DFT results

formula & symmetry & case & method & remark & highest optical phonon frequency at Γ [1/cm] & experiment \\
\hline
RuAl & P-6m2 & - & DFT (PBEsol) & without LO-TO splitting & 393 & - \\
TiMo3 & No. 123 & - & PET-OMat-S (machine-learned potential) & without LO-TO splitting & 288 & - \\
rocksalt lanthanum antimonide & No. 225 & - & PET-OMAD-S (machine-learned potential) & without LO-TO splitting & 108 & - \\
zinc-blende CdTe & F-43m & +2% biaxial strain in the (001) plane & PET-OMAD-S (machine-learned potential) & without LO-TO splitting & 141 & unstrained CdTe (F-43m): highest zone-centre phonon = 141 cm⁻¹ (Raman scattering) \\
rock-salt SrO & Fm-3m & - & DFT-LDA & without LO-TO splitting & 218 & highest zone-centre phonon = 224 cm⁻¹ \\
BaMg2Sb2 & No. 164 & at 1.5 GPa & DFT (PBEsol) & without LO-TO splitting & 245 & - \\
ZrSi2 & Cmcm & - & DFT (PBEsol) & without LO-TO splitting & 447 & - \\
Li2CP2 & No. 139 & - & WC & without LO-TO splitting & 1210 & - \\
YSi2 (yttrium disilicide) & No. 191 & - & DFT-LDA & without LO-TO splitting & 428 & - \\
zincblende indium phosphide & No. 216 & uniaxial strain ε = +2% along [111] & PET-OMat-S+D3(BJ) (machine-learned potential) & without LO-TO splitting & 294 & unstrained InP (zincblende, F-43m): highest zone-centre phonon = 308.2 cm⁻¹ (4.2 K, quoted from earlier work) \\
AgCuAl2 & No. 160 & - & DFT (PBEsol) & without LO-TO splitting & 337 & - \\
pyrite-type osmium disulfide & - & - & DFT (PBEsol) & without LO-TO splitting & 467 & - \\
wurtzite mercury sulfide & No. 186 & - & DFT (PBEsol) & without LO-TO splitting & 284 & HgS (cinnabar, P3121): highest zone-centre phonon = 347.6 cm⁻¹ (powder, Raman spectroscopy) \\
ScY2AlN4 & Cmmm & - & DFT (PBEsol) & without LO-TO splitting & 666 & - \\
Mg2HgSSe2 & I-4m2 & - & DFT (PBEsol) & without LO-TO splitting & 318 & - \\
TiMo2 & No. 139 & - & DFT (PBEsol) & without LO-TO splitting & 264 & - \\
Al2BP3 & No. 156 & ε_biax = -0.8% in the (0001) plane & DFT (PBEsol) & without LO-TO splitting & 705 & - \\
HfTi3N2 & No. 38 & - & r2SCAN meta-GGA & without LO-TO splitting & 614 & - \\
HfNi2Ga & No. 225 & - & DFT (PBEsol) & without LO-TO splitting & 197 & - \\
NaNGeO & No. 160 & - & DFT-LDA & without LO-TO splitting & 1014 & - \\
Mg3P2 (magnesium phosphide) & No. 164 & - & DFT (PBEsol) & without LO-TO splitting & 339 & - \\
Cu3OI & No. 221 & - & MACE-MPA-0 (machine-learned potential) & without LO-TO splitting & 152 & - \\
SrFI & P4/nmm & - & PET-OMAD-S (machine-learned potential) & without LO-TO splitting & 281 & - \\
PtCuAl & No. 156 & - & DFT (PBEsol) & without LO-TO splitting & 349 & - \\
rocksalt niobium carbide & No. 225 & - & DFT (PBEsol) & without LO-TO splitting & 543 & zone-centre TO phonon = 17 THz (zone-centre optical mode, TO and LO not distinguished) \\
MoSi3C4 & No. 156 & - & PET-OMAD-S (machine-learned potential) & without LO-TO splitting & 840 & - \\
InAl2As3 & P3m1 & - & PET-OMAD-S (machine-learned potential) & without LO-TO splitting & 357 & - \\
B2 ScPt & - & - & PET-OMAD-S (machine-learned potential) & without LO-TO splitting & 165 & - \\
wurtzite AlN & P63mc & at 15 GPa & PET-OMAD-S (machine-learned potential) & without LO-TO splitting & 765 & AlN (F-43m): highest zone-centre phonon = 646 cm⁻¹ (film, infrared spectroscopic ellipsometry) \\
wurtzite zinc telluride & - & uniaxial strain ε = +2.4% along [0001] & DFT (PBEsol) & without LO-TO splitting & 182 & unstrained ZnTe (zinc blende, F-43m): highest zone-centre phonon = 177 cm⁻¹ (single crystal, 300 K, off-resonance Raman) \\
hexagonal lanthanum oxysulfide & - & at 6 GPa & DFT (PBEsol) & without LO-TO splitting & 419 & - \\
NbMo & Cmme & - & MACE-MPA-0 (machine-learned potential) & without LO-TO splitting & 238 & - \\